Compound, Space group, System, Functional, Remark, Result, experiment
YRhTe, F-43m, -, LDA, -, bulk modulus 118 GPa, -
Cu2CdSnS2Se2, C2, -, HSE06, -, E_f -0.52 eV per atom, -
NiRhF6, R-3, -1.2% biaxial strain parallel to (0001), r²SCAN, -, total magnetic moment per atom 0.38 μB per atom, -
SnSi5C6, P3m1, -2.4% biaxial strain in the (0001) plane, r²SCAN, -, mean atomic volume 10.8 Å³/atom, -
Tl3SbSe3, R3m, -, HSE06, -, computed energy gap 1.37 eV, -
Ba2YZrO6, C2/m, -1.2% biaxial strain parallel to (001), GAM, -, mean atomic volume 16.2 Å³/atom, -
SnTe, P6_3mc, -, vdW-DF3-opt2, -, mean atomic volume 34.1 Å³/atom, SnTe (Fm-3m): volume 31.45 Å³/atom (diffraction)
AgSbSn, I4mm, -, WC, -, computed energy gap 0.00 eV, -
La4CuZn, P4/mmm, -, PBEsol, -, lowest Γ-point phonon frequency excluding acoustic modes (imaginary reported as negative) 36.91 1/cm, -
ScAl2N3, P-6m2, [1-100] axis strained uniaxially by +0.75%, MACE-MPA-0 (machine-learned potential), -, mean atomic volume 11.1 Å³/atom, -
TaNO, I41md, -0.75% biaxial strain in the (001) plane, PBEsol, -, strain energy 1.666 meV atom⁻¹; ⟨σ∥⟩ (tension positive) -2.705 GPa, -
CuZn2AlSe4, I-42m, -, PBEsol, without LO-TO splitting, maximum zone-center phonon frequency (no LO-TO splitting) 345 1/cm, -
Fr4ClBr3, Pm-3m, -, PBEsol, -, average electron effective mass 0.33 mₑ, -
full-Heusler Co2FeAl, -, "uniaxially strained by +1.5% along [111], zero transverse strain", LDA, -, electronic density of states near the Fermi level (within about 0.2 eV) 0.372 states/eV per atom; average Fermi velocity 4.824 10⁵ m/s; spin polarisation of the electronic states near the Fermi level 24.42 %; maximum site-projected spin moment 2.648 Bohr magnetons, "CoFe0.5Al0.5 (Pm-3m): ordered moment 2.68 μB (film, 10 nm, for Fe, 300 K, XMCD sum rules)"
CaPdGa2Sn, I4mm, -, r²SCAN, without LO-TO splitting, maximum zone-center phonon frequency (no LO-TO splitting) 190 1/cm, -
InSbTe4, C2/m, -, PBEsol, -, E_f -0.10 eV per atom, -
Sc2SbBi, P6_3/mmc, +1% biaxial strain parallel to (0001), HSE06, -, mean atomic volume 26.6 Å³/atom, -
Ba2SrS3, Immm, -, MACE-MPA-0 (machine-learned potential), -, E_f -2.09 eV per atom, -
TaNi2Si2, I4/mmm, on the lattice of HfNi2Si2, PBEsol, -, electronic density of states near the Fermi level (within about 0.2 eV) 0.463 states/eV per atom; polarization-averaged intraband plasma energy 3.782 eV; in-plane Drude plasma frequency 3.633 eV; c-axis Drude plasma frequency 4.065 eV; (ρλ)_avg over directions 15.40 10⁻¹⁶ Ω m²; ρλ perpendicular to the c-axis 15.81 10⁻¹⁶ Ω m², -
anatase HfO2, I4_1/amd, [001] axis strained uniaxially by +2%, HSE06+BSE, -, exciton binding energy (lowest direct state) 0.593 eV; optical gap (lowest bright exciton) 5.856 eV; refractive index n at 589 nm with electron-hole interaction 2.070, unstrained HfO2 (phase not stated): refractive index 1.95 (infrared)
Be2Sn2P3As, C2, +1.2% biaxial strain in the (001) plane, PBEsol, -, strain energy 2.633 meV atom⁻¹; ⟨σ∥⟩ (tension positive) 1.727 GPa, -
Mg2Zn2STe3, Pmm2, [100] axis strained uniaxially by +1%, r²SCAN, without LO-TO splitting, maximum zone-center phonon frequency (no LO-TO splitting) 339 1/cm, -
AgCu2In, Ama2, -, r²SCAN, -, mean atomic volume 15.4 Å³/atom, -
RhCu2Sn, C2/m, -, HSE06, -, mean atomic volume 14.4 Å³/atom, -